| crystal | symmetry | case | theory | result | experiment |
|---|---|---|---|---|---|
| tetragonal RbMgH2F | P4/mmm, #123 | +2.25% uniaxial deformation along [110] | r2SCAN+D4+SOC | energy relative to the unstrained structure 1.799 meV atom⁻¹; axial stress under uniaxial loading (tensile positive) 1.854 GPa | - |
| rhombohedral magnesium titanate (MgTiO3) | R32, #155 | - | PET-OMAD-S (machine-learned potential) | mean atomic volume 10.7 Å3/atom | MgTiO3 (R-3): volume = 10.25 Å³/atom (diffraction) |